Calculated properties

With PBEsol, harmonic, we obtain for Rb₂NaZn₃P₃ (P-62m) (element: Na) a lowest Γ-point optical phonon frequency (PBEsol, negative if imaginary) of 49 1/cm, a highest Γ-point phonon frequency without LO-TO splitting (PBEsol) of 376 1/cm, a lowest cell-doubling zone-boundary phonon frequency from PBEsol (imaginary frequencies given as negative) of 37 1/cm, a largest imaginary phonon frequency from PBEsol (shown as negative, 0 if none) of 0 1/cm, a maximum phonon frequency (PBEsol) of 376 1/cm and a PBEsol mean phonon frequency ⟨ω⟩ of 158 1/cm.
With PBEsol, harmonic, we obtain for PdAu₄ (I4/m) (element: Au) a lowest Γ-point optical phonon frequency (PBEsol, negative if imaginary) of 84 1/cm, a highest Γ-point phonon frequency without LO-TO splitting (PBEsol) of 157 1/cm, a lowest cell-doubling zone-boundary phonon frequency from PBEsol (imaginary frequencies given as negative) of 49 1/cm, a largest imaginary phonon frequency from PBEsol (shown as negative, 0 if none) of 0 1/cm, a maximum phonon frequency (PBEsol) of 173 1/cm and a PBEsol mean phonon frequency ⟨ω⟩ of 105 1/cm.
With PBEsol, harmonic, we obtain for Pt₅TlP (P4/mmm) a lowest Γ-point optical phonon frequency (PBEsol, negative if imaginary) of 51 1/cm, a highest Γ-point phonon frequency without LO-TO splitting (PBEsol) of 347 1/cm, a lowest cell-doubling zone-boundary phonon frequency from PBEsol (imaginary frequencies given as negative) of -27 1/cm, a largest imaginary phonon frequency from PBEsol (shown as negative, 0 if none) of -27 1/cm and a maximum phonon frequency (PBEsol) of 349 1/cm.
Calculations on Mg2Ga (P-62m) with PBEsol, harmonic yield a lowest Γ-point optical phonon frequency (PBEsol, negative if imaginary) of 70 1/cm, a highest Γ-point phonon frequency without LO-TO splitting (PBEsol) of 256 1/cm, a lowest cell-doubling zone-boundary phonon frequency from PBEsol (imaginary frequencies given as negative) of -41 1/cm, a largest imaginary phonon frequency from PBEsol (shown as negative, 0 if none) of -41 1/cm and a maximum phonon frequency (PBEsol) of 275 1/cm.
Calculations on KLa₂CuTeS₃ (Cmcm) (element: Cu) with PBEsol, harmonic yield a lowest Γ-point optical phonon frequency (PBEsol, negative if imaginary) of 31 1/cm, a highest Γ-point phonon frequency without LO-TO splitting (PBEsol) of 327 1/cm, a lowest cell-doubling zone-boundary phonon frequency from PBEsol (imaginary frequencies given as negative) of 21 1/cm, a largest imaginary phonon frequency from PBEsol (shown as negative, 0 if none) of 0 1/cm, a maximum phonon frequency (PBEsol) of 335 1/cm and a PBEsol mean phonon frequency ⟨ω⟩ of 143 1/cm.
With PBEsol, harmonic, we obtain for LaRhIn₅ (P4/mmm) (element: In) a lowest Γ-point optical phonon frequency (PBEsol, negative if imaginary) of 65 1/cm, a highest Γ-point phonon frequency without LO-TO splitting (PBEsol) of 185 1/cm, a lowest cell-doubling zone-boundary phonon frequency from PBEsol (imaginary frequencies given as negative) of 32 1/cm, a largest imaginary phonon frequency from PBEsol (shown as negative, 0 if none) of 0 1/cm, a maximum phonon frequency (PBEsol) of 187 1/cm and a PBEsol mean phonon frequency ⟨ω⟩ of 112 1/cm.
Calculations on OsBeGe (I4mm) (element: Ge) with PBEsol, harmonic yield a lowest Γ-point optical phonon frequency (PBEsol, negative if imaginary) of 180 1/cm, a highest Γ-point phonon frequency without LO-TO splitting (PBEsol) of 482 1/cm, a lowest cell-doubling zone-boundary phonon frequency from PBEsol (imaginary frequencies given as negative) of 119 1/cm, a largest imaginary phonon frequency from PBEsol (shown as negative, 0 if none) of 0 1/cm, a maximum phonon frequency (PBEsol) of 503 1/cm and a PBEsol mean phonon frequency ⟨ω⟩ of 269 1/cm.
Calculations on PbBr₂ (Fm-3m) with PBEsol, harmonic yield a lowest Γ-point optical phonon frequency (PBEsol, negative if imaginary) of 56 1/cm, a highest Γ-point phonon frequency without LO-TO splitting (PBEsol) of 115 1/cm, a lowest cell-doubling zone-boundary phonon frequency from PBEsol (imaginary frequencies given as negative) of 25 1/cm, a largest imaginary phonon frequency from PBEsol (shown as negative, 0 if none) of 0 1/cm, a maximum phonon frequency (PBEsol) of 132 1/cm and a PBEsol mean phonon frequency ⟨ω⟩ of 73 1/cm.
With PBEsol, harmonic, we obtain for WNiIr₂ (Cmcm) (element: Ni) a lowest Γ-point optical phonon frequency (PBEsol, negative if imaginary) of 91 1/cm, a highest Γ-point phonon frequency without LO-TO splitting (PBEsol) of 230 1/cm, a lowest cell-doubling zone-boundary phonon frequency from PBEsol (imaginary frequencies given as negative) of 68 1/cm, a largest imaginary phonon frequency from PBEsol (shown as negative, 0 if none) of 0 1/cm, a maximum phonon frequency (PBEsol) of 250 1/cm and a PBEsol mean phonon frequency ⟨ω⟩ of 160 1/cm.
With PBEsol, harmonic, we obtain for CaAlSi (I4₁md) (element: Al) a lowest Γ-point optical phonon frequency (PBEsol, negative if imaginary) of 118 1/cm, a highest Γ-point phonon frequency without LO-TO splitting (PBEsol) of 434 1/cm, a lowest cell-doubling zone-boundary phonon frequency from PBEsol (imaginary frequencies given as negative) of 32 1/cm, a largest imaginary phonon frequency from PBEsol (shown as negative, 0 if none) of 0 1/cm, a maximum phonon frequency (PBEsol) of 435 1/cm and a PBEsol mean phonon frequency ⟨ω⟩ of 217 1/cm.
Calculations on RbLa₂CuTeS₃ (Cmcm) (element: Rb) with PBEsol, harmonic yield a lowest Γ-point optical phonon frequency (PBEsol, negative if imaginary) of 36 1/cm, a highest Γ-point phonon frequency without LO-TO splitting (PBEsol) of 327 1/cm, a lowest cell-doubling zone-boundary phonon frequency from PBEsol (imaginary frequencies given as negative) of 22 1/cm, a largest imaginary phonon frequency from PBEsol (shown as negative, 0 if none) of 0 1/cm, a maximum phonon frequency (PBEsol) of 334 1/cm and a PBEsol mean phonon frequency ⟨ω⟩ of 141 1/cm.
With PBEsol, harmonic, we obtain for ScAlCO (R-3m) a lowest Γ-point optical phonon frequency (PBEsol, negative if imaginary) of 130 1/cm, a highest Γ-point phonon frequency without LO-TO splitting (PBEsol) of 737 1/cm, a lowest cell-doubling zone-boundary phonon frequency from PBEsol (imaginary frequencies given as negative) of 75 1/cm, a largest imaginary phonon frequency from PBEsol (shown as negative, 0 if none) of 0 1/cm, a maximum phonon frequency (PBEsol) of 774 1/cm and a PBEsol mean phonon frequency ⟨ω⟩ of 410 1/cm.
Calculations on Zn₇Al (Fm-3m) with PBEsol, harmonic yield a lowest Γ-point optical phonon frequency (PBEsol, negative if imaginary) of 82 1/cm, a highest Γ-point phonon frequency without LO-TO splitting (PBEsol) of 262 1/cm, a lowest cell-doubling zone-boundary phonon frequency from PBEsol (imaginary frequencies given as negative) of 56 1/cm, a largest imaginary phonon frequency from PBEsol (shown as negative, 0 if none) of 0 1/cm, a maximum phonon frequency (PBEsol) of 262 1/cm and a PBEsol mean phonon frequency ⟨ω⟩ of 127 1/cm.
Calculations on LaZn₂Sn₂ (I4/mmm) with PBEsol, harmonic yield a lowest Γ-point optical phonon frequency (PBEsol, negative if imaginary) of 66 1/cm, a highest Γ-point phonon frequency without LO-TO splitting (PBEsol) of 247 1/cm, a lowest cell-doubling zone-boundary phonon frequency from PBEsol (imaginary frequencies given as negative) of 45 1/cm, a largest imaginary phonon frequency from PBEsol (shown as negative, 0 if none) of 0 1/cm, a maximum phonon frequency (PBEsol) of 249 1/cm and a PBEsol mean phonon frequency ⟨ω⟩ of 110 1/cm.
Calculations on Li₂LaAg (Cmcm) (element: La) with PBEsol, harmonic yield a lowest Γ-point optical phonon frequency (PBEsol, negative if imaginary) of 45 1/cm, a highest Γ-point phonon frequency without LO-TO splitting (PBEsol) of 348 1/cm, a lowest cell-doubling zone-boundary phonon frequency from PBEsol (imaginary frequencies given as negative) of 27 1/cm, a largest imaginary phonon frequency from PBEsol (shown as negative, 0 if none) of 0 1/cm, a maximum phonon frequency (PBEsol) of 352 1/cm and a PBEsol mean phonon frequency ⟨ω⟩ of 182 1/cm.
Experiment gives RuTe2 (Pa-3) a highest zone-centre phonon of 247 cm⁻¹ (single crystal, 80 K, far-infrared reflectance peak). With PBEsol, harmonic, we obtain for cubic RuTe₂ (element: Te) a lowest Γ-point optical phonon frequency (PBEsol, negative if imaginary) of 101 1/cm, a highest Γ-point phonon frequency without LO-TO splitting (PBEsol) of 235 1/cm, a lowest cell-doubling zone-boundary phonon frequency from PBEsol (imaginary frequencies given as negative) of 68 1/cm, a largest imaginary phonon frequency from PBEsol (shown as negative, 0 if none) of 0 1/cm, a maximum phonon frequency (PBEsol) of 246 1/cm and a PBEsol mean phonon frequency ⟨ω⟩ of 167 1/cm.
With PBEsol, harmonic, we obtain for beta′-AuZn a lowest Γ-point optical phonon frequency (PBEsol, negative if imaginary) of 144 1/cm, a highest Γ-point phonon frequency without LO-TO splitting (PBEsol) of 144 1/cm, a lowest cell-doubling zone-boundary phonon frequency from PBEsol (imaginary frequencies given as negative) of 18 1/cm, a largest imaginary phonon frequency from PBEsol (shown as negative, 0 if none) of 0 1/cm, a maximum phonon frequency (PBEsol) of 176 1/cm and a PBEsol mean phonon frequency ⟨ω⟩ of 102 1/cm.
With PBEsol, harmonic, we obtain for Rh₂BeH₂ (I4/mmm) (element: H) a lowest Γ-point optical phonon frequency (PBEsol, negative if imaginary) of 96 1/cm, a highest Γ-point phonon frequency without LO-TO splitting (PBEsol) of 899 1/cm, a lowest cell-doubling zone-boundary phonon frequency from PBEsol (imaginary frequencies given as negative) of 65 1/cm, a largest imaginary phonon frequency from PBEsol (shown as negative, 0 if none) of 0 1/cm, a maximum phonon frequency (PBEsol) of 913 1/cm and a PBEsol mean phonon frequency ⟨ω⟩ of 393 1/cm.
Calculations on BeZnSn₂As₄ (I-4) with PBEsol, harmonic yield a lowest Γ-point optical phonon frequency (PBEsol, negative if imaginary) of 68 1/cm, a highest Γ-point phonon frequency without LO-TO splitting (PBEsol) of 513 1/cm, a lowest cell-doubling zone-boundary phonon frequency from PBEsol (imaginary frequencies given as negative) of 50 1/cm, a largest imaginary phonon frequency from PBEsol (shown as negative, 0 if none) of 0 1/cm, a top of the phonon spectrum calculated with PBEsol of 517 1/cm and a PBEsol mean phonon frequency ⟨ω⟩ of 194 1/cm.
Calculations on Na₃BaSrN (P3m1) with PBEsol, harmonic yield a lowest Γ-point optical phonon frequency (PBEsol, negative if imaginary) of 20 1/cm, a highest Γ-point phonon frequency without LO-TO splitting (PBEsol) of 330 1/cm, a lowest cell-doubling zone-boundary phonon frequency from PBEsol (imaginary frequencies given as negative) of 8 1/cm, a largest imaginary phonon frequency from PBEsol (shown as negative, 0 if none) of 0 1/cm, a maximum phonon frequency (PBEsol) of 363 1/cm and a PBEsol mean phonon frequency ⟨ω⟩ of 119 1/cm.
Calculations on YCuSn (P6₃mc) with PBEsol, harmonic yield a lowest Γ-point optical phonon frequency (PBEsol, negative if imaginary) of 103 1/cm, a highest Γ-point phonon frequency without LO-TO splitting (PBEsol) of 196 1/cm, a lowest cell-doubling zone-boundary phonon frequency from PBEsol (imaginary frequencies given as negative) of 67 1/cm, a largest imaginary phonon frequency from PBEsol (shown as negative, 0 if none) of 0 1/cm, a maximum phonon frequency (PBEsol) of 206 1/cm and a PBEsol mean phonon frequency ⟨ω⟩ of 137 1/cm.
Calculations on BaTaO₃ (Pm-3m) (element: O) with PBEsol, harmonic yield a lowest Γ-point optical phonon frequency (PBEsol, negative if imaginary) of 118 1/cm, a highest Γ-point phonon frequency without LO-TO splitting (PBEsol) of 566 1/cm, a lowest cell-doubling zone-boundary phonon frequency from PBEsol (imaginary frequencies given as negative) of 88 1/cm, a largest imaginary phonon frequency from PBEsol (shown as negative, 0 if none) of 0 1/cm, a maximum phonon frequency (PBEsol) of 731 1/cm and a PBEsol mean phonon frequency ⟨ω⟩ of 305 1/cm.
With PBEsol, harmonic, we obtain for ScAuBe (P-62m) (element: Au) a lowest Γ-point optical phonon frequency (PBEsol, negative if imaginary) of 75 1/cm, a highest Γ-point phonon frequency without LO-TO splitting (PBEsol) of 418 1/cm, a lowest cell-doubling zone-boundary phonon frequency from PBEsol (imaginary frequencies given as negative) of -23 1/cm, a largest imaginary phonon frequency from PBEsol (shown as negative, 0 if none) of -23 1/cm and a maximum phonon frequency (PBEsol) of 433 1/cm.
With PBEsol, harmonic, we obtain for NbZn2 (Fd-3m) (element: Zn) a lowest Γ-point optical phonon frequency (PBEsol, negative if imaginary) of 103 1/cm, a highest Γ-point phonon frequency without LO-TO splitting (PBEsol) of 336 1/cm, a lowest cell-doubling zone-boundary phonon frequency from PBEsol (imaginary frequencies given as negative) of 107 1/cm, a largest imaginary phonon frequency from PBEsol (shown as negative, 0 if none) of 0 1/cm, a maximum phonon frequency (PBEsol) of 336 1/cm and a PBEsol mean phonon frequency ⟨ω⟩ of 176 1/cm.